We ran r2SCAN+rVV10 on Y$_4$GeBi$_2$Se (#10) and found that its mean atomic volume is 27.8 A^3/atom.
When C$_9$H$_9$BrO$_3$ (#4) is calculated with r2SCAN+rVV10, the mean atomic volume is 10.2 A^3/atom. In the lab, it shows a volume of 11.11 Å³/atom (298 K, diffraction).
When LaY5As6 (C2/m) is calculated with r2SCAN+rVV10, the mean atomic volume is 25.3 A^3/atom.
When ordered PdSn$_{0.5}$Si$_{0.5}$ (#31) is calculated with r2SCAN meta-GGA, the mean atomic volume is 17.0 A^3/atom.
When LiBa$_5$GaN$_3$F$_5$ (#62) is calculated with r2SCAN meta-GGA, the mean atomic volume is 17.8 A^3/atom.
When Zr4CoCu3 (Pmm2) is calculated with r2SCAN meta-GGA, the mean atomic volume is 17.3 A^3/atom.
When silicon diselenide (SiSe$_2$) (#36) is calculated with r2SCAN+rVV10, the mean atomic volume is 25.5 A^3/atom. Experimentally, SiSe2 (Ibam) has a volume of 28.25 Å³/atom (diffraction).
When intermetallic NbVMo$_4$ (#123) is calculated with r2SCAN meta-GGA, the mean atomic volume is 15.6 A^3/atom.
We ran r2SCAN meta-GGA on the lead magnesium plutonium oxide PbMgPuO$_6$ (#163) and found that its mean atomic volume is 13.4 A^3/atom.
We ran r2SCAN meta-GGA on intermetallic Ta$_2$NbCr (#123) and found that its mean atomic volume is 16.4 A^3/atom.
When intermetallic YMg$_5$Ag (#63) is calculated with r2SCAN meta-GGA, the mean atomic volume is 22.8 A^3/atom.
When intermetallic TiTaMnRu (#99) is calculated with r2SCAN meta-GGA, the mean atomic volume is 14.3 A^3/atom.
We ran r2SCAN meta-GGA on SrCrHO2 (P4/mmm) and found that its mean atomic volume is 11.0 A^3/atom.
We ran r2SCAN meta-GGA on Ni6PdPt2 (P42/mnm) and found that its mean atomic volume is 12.3 A^3/atom.
When intermetallic TaCuAu$_2$ (#99) is calculated with r2SCAN meta-GGA, the mean atomic volume is 16.1 A^3/atom.
When the calcium magnesium rhodium boride Ca$_2$MgRh$_5$B$_2$ (#127) is calculated with r2SCAN meta-GGA, the mean atomic volume is 14.3 A^3/atom.
When Sc2CI2 (P-3m1) is calculated with r2SCAN+rVV10, the mean atomic volume is 23.1 A^3/atom.
When intermetallic La$_4$Rh$_3$Bi$_8$ (#115) is calculated with r2SCAN+rVV10, the mean atomic volume is 28.2 A^3/atom.
When the barium nickel boride Ba$_3$Ni$_7$B$_2$ (#166) is calculated with r2SCAN meta-GGA, the mean atomic volume is 15.6 A^3/atom.
We ran r2SCAN meta-GGA on LaFe4Ga8 (I4/mmm) and found that its mean atomic volume is 15.4 A^3/atom.
We ran r2SCAN+U+rVV10 on the silver copper bromide AgCuBr$_4$ (#15) and found that its mean atomic volume is 26.9 A^3/atom.
We ran r2SCAN meta-GGA on the lanthanum rhodium tin arsenide La$_2$Rh$_4$Sn$_3$As (#115) and found that its mean atomic volume is 21.2 A^3/atom.
We ran r2SCAN+rVV10 on C$_{16}$H$_{32}$N$_2$O$_9$ (#5) and found that its mean atomic volume is 7.0 A^3/atom.
When intermetallic Sr$_2$NiAuIn$_4$ (#38) is calculated with r2SCAN meta-GGA, the mean atomic volume is 24.8 A^3/atom.
When NiIrCu (Cmcm) is calculated with r2SCAN meta-GGA, the mean atomic volume is 12.2 A^3/atom.
We ran r2SCAN meta-GGA on intermetallic Rh$_5$Be$_6$Zn (#71) and found that its mean atomic volume is 10.6 A^3/atom.
We ran r2SCAN meta-GGA on YMgAg6 (C2/m) and found that its mean atomic volume is 18.8 A^3/atom.
We ran r2SCAN meta-GGA on the calcium platinum copper antimonide Ca$_2$Pt$_4$CuSb$_3$ (#115) and found that its mean atomic volume is 21.2 A^3/atom.
When intermetallic La$_3$Cu$_2$Sn$_4$ (#12) is calculated with r2SCAN meta-GGA, the mean atomic volume is 26.7 A^3/atom.
We ran r2SCAN meta-GGA on YZnAsO (#129) and found that its mean atomic volume is 17.2 A^3/atom.
When Y$_4$AsS$_2$ (#12) is calculated with r2SCAN meta-GGA, the mean atomic volume is 24.8 A^3/atom.
When LaIr4In (F-43m) is calculated with r2SCAN meta-GGA, the mean atomic volume is 18.2 A^3/atom.